Computed values

Q: What does DFT-PBEsol give for tetragonal OsTcO6 (space group P4/mmm) (uniaxially strained by +0.5% along [001])?
A: The D(E) averaged from about 0.2 eV below to about 0.2 eV above E_F is 0.299 states/eV per atom, the total energy per atom referenced to zero strain is 0.546 meV/atom and the uniaxial stress σ (positive in tension) is 2.865 GPa.

Q: What does DFT-PBE give for monoclinic ZrTi3Si3Ge (space group Pm) (biaxially strained by +0.8% in the (001) plane)?
A: The atomic volume is 16.3 Å3/atom.

Task: estimate the vdW-DF-cx result for rhombohedral InGaAs2 (space group R-3m) (at the lattice parameters of InGaSb2) (remark: doubtful).
Answer: average band velocity magnitude at E_F 6.243 10⁵ m/s

Task: estimate the DFT-PBEsol result for monoclinic HfGe3O8 (space group Cm) (remark: doubtful).
Answer: computed E_gap 2.01 eV

Task: estimate the PET-OMAD-S (machine-learned potential) result for orthorhombic GaB2N3 (space group Imm2).
Answer: lowest zone-center optical phonon frequency (negative if imaginary) 283.5 1/cm

In experiments on unstrained Ag2BiO3 (orthorhombic Pnn2), the band gap is 1.25 eV (ceramic, spectroscopic ellipsometry).
Task: estimate the HSE03 result for monoclinic Ag2BiO3 (space group Pc) (+1.12% shear deformation between [100] and [010]).
Answer: computed direct gap E_g,dir 1.443 eV

Q: What does DFT-PBE give for monoclinic Nb3AsP2 (space group Cm) ((001) biaxial strain, ε_∥ = +2.25%, ε_⊥ = 0)?
A: The average distance from each atom to its closest neighbor is 2.583 Å, the minimum first-shell coordination distance d_min of P is 2.544 Å and the maximum first-shell bond length around phosphorus is 2.617 Å.

Q: What does r2SCAN+rVV10 give for monoclinic HfZrTi2S8 (space group C2/m) (remark: doubtful: it includes the strain energy of another functional's geometry)?
A: The formation enthalpy is -1.70 eV per atom.

Q: What does GFN1-xTB (tight binding) give for SiGe (space group Pmma) (+2.4% biaxial strain in the (100) plane, other dimensions held)?
A: The lowest zone-center optical phonon frequency (negative if imaginary) is 90.82 1/cm.

Q: What does DFT-PBE give for a two-dimensional (2D) nanosheet of InTe?
A: The E_vac − E_VBM is 5.42 eV.

Q: What does r2SCAN+SOC give for trigonal InAlNSb (space group P3m1)?
A: The formation enthalpy is -0.09 eV per atom.

Task: estimate the WC result for tetragonal perovskite PbVO3 (NM calculation).
Answer: D(E) averaged from about 0.4 eV below to about 0.4 eV above E_F 0.357 states/eV per atom

Task: estimate the DFT-PBE result for sibirskite (CaHBO3) (biaxially strained by +2% in the (001) plane).
Answer: maximum first-shell bond length around calcium 2.457 Å and lattice strain Δd/d_0 of the (001) planes -2.370 %

Q: What does DFT-PBE give for HfGeSi4N8 (space group Pm)?
A: The hole conductivity effective mass (directional harmonic mean) is 1.219 m_0, the Hill shear modulus is 61.08 GPa, the modulus of elasticity (Hill average) is 165.7 GPa, the Poisson's ratio (Hill) is 0.357 and the polycrystalline longitudinal sound velocity is 7.632 km/s.

Q: What does DFT-PBEsol give for rhombohedral Mn3TeO6 (space group R-3) (uniaxially strained by +1% along [11-20], zero transverse strain)?
A: The largest local magnetic moment (spin contribution) is 4.433 μ_B, the total energy per atom referenced to zero strain is 0.582 meV/atom and the uniaxial stress σ (positive in tension) is 1.962 GPa.

Task: estimate the SCAN result for NaPF4 (space group R-3m).
Answer: computed E_gap 3.41 eV

As measured, SnSe (orthorhombic, distorted NaCl, Pnma) has a hole mass of 0.15 m_e.
Task: estimate the DFT-r2SCAN result for orthorhombic SnSe (space group Cmcm) (remark: doubtful).
Answer: hole conductivity effective mass (directional harmonic mean) 0.162 m_0

Q: What does GFN1-xTB (tight binding) give for rhombohedral Al2PAs (space group R3m)?
A: The bulk modulus B is 68 GPa.

Q: What does PET-MAD-S 1.6 (machine-learned potential) give for orthorhombic ZrTiGe2 (space group Amm2) (biaxially strained by -1% in the (001) plane)?
A: The atomic volume is 17.3 Å3/atom.

Q: What does DFT-PBEsol give for Y2PCl3 (space group P4/mmm) (+1.5% biaxial strain in the (100) plane, other dimensions held)?
A: The total energy per atom referenced to zero strain is 5.642 meV/atom and the mean in-plane stress σ_∥ (positive = tensile) is 2.339 GPa.

Q: What does GFN1-xTB (tight binding) give for orthorhombic TaW3Se8 (space group Imm2)?
A: The atomic volume is 18.5 Å3/atom.

Q: What does DFT-PBE give for trigonal Cu2AlGaO4 (space group P-3m1)?
A: The Hill shear modulus is 67.86 GPa, the modulus of elasticity (Hill average) is 178.2 GPa, the stiffness matrix element C11 is 250.5 GPa, the stiffness matrix element C12 is 77.40 GPa and the stiffness matrix element C13 is 88.41 GPa.

Task: estimate the DFT-PBE result for monoclinic RbNaH2O2 (space group Pm) ((001) biaxial strain, ε_∥ = +3%, ε_⊥ = 0).
Answer: computed E_gap 2.49 eV

Task: estimate the PBE+D3 result for gamma-Si3N4 (space group Fd-3m) (remark: doubtful: it includes the strain energy of another functional's geometry).
Answer: structural energy difference relative to the P31c form 113.2 meV/atom

Q: What does DFT-PBEsol give for Sr2ScNbO6 (space group I4/m)?
A: The computed direct gap E_g,dir is 3.085 eV.

Task: estimate the DFT-PBEsol result for hexagonal HfRhSi (space group P-62m).
Answer: atomic volume 15.3 Å3/atom

Task: estimate the DFT-PBE result for orthorhombic AgAlSeS (space group I2_12_12_1).
Answer: Θ_D (elastic) 241.9 K

Q: What does PBE+D3(BJ) give for zinc blende GaN (biaxially strained by -0.75% in the (001) plane) (remark: doubtful: it includes the strain energy of another functional's geometry)?
A: The total energy per atom referenced to zero strain is -0.624 meV/atom.

As measured, Ni (Fm-3m) has a volume of 10.94 Å³/atom (293 K, diffraction).
Task: estimate the DFT-PBEsol result for cubic Ni (space group Fm-3m).
Answer: atomic volume 10.4 Å3/atom

Task: estimate the MACE-MPA-0 (machine-learned potential) result for TaNb4N5 (space group P-6m2) (remark: without LO-TO splitting).
Answer: highest phonon wavenumber at q = 0 (without LO–TO splitting) 560 1/cm

Q: What does MACE-MPA-0 (machine-learned potential) give for a two-dimensional (2D) nanosheet of Tl3Ga3S2Se4?
A: The formation enthalpy is -0.38 eV per atom.

Q: What does MACE-MPA-0 (machine-learned potential) give for hexagonal AgLi3 (space group P6_3/mmc)?
A: The formation enthalpy is -0.16 eV per atom.